Computed values

LiF (Fm-3m), on the r2SCAN structure
functional: r²SCAN with independent particles and G0W0's gap, at 589 nm
optical index n: 1.34
birefringence δ: 0.000
lab value: refractive index = 1.392 (single crystal, average index)

6H-Ba3ZnSb2O9
functional: HSEsol
remark: of the electrons alone, at long wavelengths
optical index n: 1.95
birefringence δ: 0.0289

aluminum molybdenum oxide (Al2Mo3O12) (No. 14)
functional: revPBE
remark: of the electrons alone, at long wavelengths
optical index n: 1.75
birefringence δ: 0.0230

GdAlO3 perovskite
functional: LDA
remark: of the electrons alone, at long wavelengths
optical index n: 2.14
birefringence δ: 0.0346

α-Bi2O2(SeO3)
functional: HSE06+D3
remark: of the electrons alone, at long wavelengths
optical index n: 2.12
birefringence δ: 0.106

livingstonite (HgSb4S8), geometry optimized at the r²SCAN+rVV10 level
functional: r2SCAN
remark: of the electrons alone, at long wavelengths
optical index n: 3.20
birefringence δ: 0.653

Ga3 O14 Si2 Sr3 Ta1 (No. 150)
functional: r²SCAN+D3
remark: of the electrons alone, at long wavelengths
optical index n: 1.80
birefringence δ: 0.0597

double perovskite Ba2GdNbO6 (No. 87)
functional: LDA
remark: of the electrons alone, at long wavelengths
optical index n: 2.25
birefringence δ: 0.0278

chalcopyrite-type ZnSiP2
functional: HSEsol
remark: of the electrons alone, at long wavelengths
optical index n: 3.00
birefringence δ: 0.00781
lab value: refractive index = 3.31 (at 600 nm, in the basal plane, 300 K), size of the birefringence = 0.007 (at 2066 nm, 300 K)

barium strontium titanium oxide (Ba3Sr2Ti5O15) (No. 12)
functional: B3LYP
remark: of the electrons alone, at long wavelengths
optical index n: 2.33
birefringence δ: 0.00341
lab value: Ba0.6Sr0.4TiO3 (alloy, Pm-3m): refractive index = 2.25 (film, at 800 nm, Mn-doped)

thenardite (Na2SO4) (No. 70)
functional: HSE06
remark: of the electrons alone, at long wavelengths
optical index n: 1.46
birefringence δ: 0.0147
lab value: refractive index = 1.485 (at 589 nm), size of the birefringence = 0.015 (thenardite, single crystal, at 589 nm)

MgAl2O4 spinel (Fd-3m), on the r2SCAN+rVV10 structure
functional: r2SCAN
remark: of the electrons alone, at long wavelengths
optical index n: 1.70
birefringence δ: 0.000
lab value: refractive index = 1.72 (spinel, visible light)

NaClO3 (P213)
functional: HSE06+D3
remark: of the electrons alone, at long wavelengths
optical index n: 1.50
birefringence δ: 0.000
lab value: refractive index = 1.512 (at 694.3 nm)

zinc-blende GaAs, structure relaxed with r2SCAN+D4
functional: r2SCAN
remark: of the electrons alone, at long wavelengths
optical index n: 3.38
birefringence δ: 0.000
lab value: refractive index = 3.4 (zincblende, 300 K)

rock-salt YbS (Fm-3m)
functional: PBE0
remark: of the electrons alone, at long wavelengths
optical index n: 2.46
birefringence δ: 0.000

rutile SnO2 (No. 136)
functional: HSE06
remark: of the electrons alone, at long wavelengths
optical index n: 1.97
birefringence δ: 0.0927
lab value: refractive index = 2.006 (rutile), size of the birefringence = 0.096 (cassiterite (tetragonal))

LiGdF4 (I41/a)
functional: LDA
remark: of the electrons alone, at long wavelengths
optical index n: 1.59
birefringence δ: 0.0488

Ca2ZnSi2O7 (P-421m)
functional: r²SCANh
remark: of the electrons alone, at long wavelengths
optical index n: 1.67
birefringence δ: 0.00842
lab value: refractive index = 1.669 (at 589 nm, in the basal plane)

Ba1 O9 Te4 (No. 15)
functional: r²SCAN+D3
remark: of the electrons alone, at long wavelengths
optical index n: 2.04
birefringence δ: 0.178

stibnite (Sb2S3)
functional: r2SCAN
remark: of the electrons alone, at long wavelengths
optical index n: 3.15
birefringence δ: 0.949
lab value: refractive index = 4.49 (stibnite, at 589.3 nm, lower of two directional values), size of the birefringence = 0.75 (stibnite, single crystal, at 589 nm, difference of two measured principal indices)

Ho-211 (BaHo2CuO5)
functional: PBE+D3
remark: of the electrons alone, at long wavelengths
optical index n: 2.55
birefringence δ: 0.530

samarium aluminum oxide (SmAlO3) (No. 62), geometry optimized at the r²SCAN+rVV10 level
functional: r2SCAN
remark: of the electrons alone, at long wavelengths
optical index n: 2.02
birefringence δ: 0.0414

BeTe (F-43m), on the r2SCAN structure
functional: r²SCAN with spin-orbit coupling, by independent particles and with the shift to HSE06's gap, at long wavelengths
optical index n: 2.59
birefringence δ: 0.000
lab value: refractive index = 2.65 (at 589 nm)

YAlO3 perovskite
functional: r2SCAN
remark: of the electrons alone, at long wavelengths
optical index n: 1.96
birefringence δ: 0.0317
lab value: refractive index = 1.96, size of the birefringence = 0.017 (single crystal, at 589 nm)

beta-Ag2MoO4
functional: HSEsol
remark: of the electrons alone, at long wavelengths
optical index n: 2.09
birefringence δ: 0.000

zinc-blende GaP (F-43m)
functional: BLYP
remark: of the electrons alone, at long wavelengths
optical index n: 3.36
birefringence δ: 0.000
lab value: refractive index = 3.45 (300 K)

chalcopyrite AgGaS2 (I-42d)
functional: r²SCAN0
remark: of the electrons alone, at long wavelengths
optical index n: 2.31
birefringence δ: 0.0537
lab value: refractive index = 2.32 (chalcopyrite), size of the birefringence = 0.054 (at 10600 nm)

cubic BAs (F-43m), on the r2SCAN structure
functional: r²SCAN with independent particles and HSE06's gap, at long wavelengths
optical index n: 2.91
birefringence δ: 0.000
lab value: refractive index = 3.29 (zincblende, 298 K)

zinc-blende CdTe (No. 216)
functional: r2SCAN
remark: of the electrons alone, at long wavelengths
optical index n: 2.74
birefringence δ: 0.000
lab value: refractive index = 2.67 (at 2000 nm)

scheelite SrWO4
functional: B3LYP
remark: of the electrons alone, at long wavelengths
optical index n: 1.77
birefringence δ: 0.00365
lab value: refractive index = 1.8618 (at 589 nm, in the basal plane)

potassium iodide (KI) (No. 225)
functional: r²SCANh
remark: of the electrons alone, at long wavelengths
optical index n: 1.64
birefringence δ: 0.000
lab value: refractive index = 1.6664 (at 589 nm, 293 K, relative to air)

bismuth molybdenum oxide (Bi2Mo3O12) (No. 14), structure relaxed with r2SCAN+D4
functional: r2SCAN
remark: of the electrons alone, at long wavelengths
optical index n: 2.27
birefringence δ: 0.150